The (1 0 1) face of BaSb2Te4 (#14) was studied in r2SCAN, where its surface energy equals 0.27 J/m².

NbCo2As3 (#12) was studied in r²SCAN+rVV10, where its formation energy equals -0.29 eV per atom.

RuWO5 (#9) was studied in r²SCAN+rVV10, where its density equals 7.66 g/cm³, its energy above competing phases equals 47 meV/atom, its cohesive energy equals 6.01 eV/atom and its states at Fermi level equals 0.14 per eV per atom.

Within r2SCAN, Ba2HfOS3 (Pnma) is found to have a net magnetic moment of 0.00 μB per atom.

Within r²SCAN+U, Zn2FeScO5 (P63/mmc) is found to have a bulk modulus of 172 GPa.

FeRhO3 (#194) was studied in r²SCAN+U, where its bulk modulus equals 214 GPa.

Within r2SCAN, aluminum(III) oxide (Al2O3) (#12) is found to have a bulk modulus of 117 GPa. As measured, Al2O3 (R-3c) has a bulk modulus of 253.5 GPa (295 K, Voigt-Reuss-Hill average of measured elastic constants).

Within r2SCAN, V8Cr4CoNi3 (Cmmm) is found to have a volume of 12.3 Å³ per atom.

Within r2SCAN, the (0 0 1) face of W2MnB4 (#71) is found to have a work function of 4.90 eV.

Within r²SCAN+rVV10, CsRbKAuPb3Sn (#31) is found to have a bulk modulus of 17 GPa.

Ti2Co2NiCuInSn (#25) was studied in PBEsol, where its largest atomic moment equals 0.95 μB, its magnetisation equals 0.00 T, its size of the spin polarisation at Fermi level equals 0.00 % and its lead of parallel spins over the best other order equals -6 meV per magnetic atom.

HfFe3Ag2As4 (Pm) was studied in r²SCAN+rVV10, where its volume equals 16.5 Å³ per atom.

Within r2SCAN, the (10-10) face of cuprous hydride (CuH) (#186) is found to have a surface energy of 0.55 J/m².

SrBiMnFeO6 (#146) was studied in r²SCAN+U, where its density equals 7.15 g/cm³ and its energy above competing phases equals 8 meV/atom.

Within r2SCAN, Cr3Ga (#123) is found to have a net magnetic moment of 0.75 μB per atom.

Co10Ni2Pd4N3 (#139) was studied in r2SCAN, where its bulk modulus equals 212 GPa.